How well do first-principles methods describe C5H3BrN2S (P21/c)?

### Volume
| source | value | notes |
|---|---|---|
| measured | 13.05 Å³/atom | 100 K, diffraction |
| r²SCAN+rVV10 | 12.59 Å³/atom | calculated |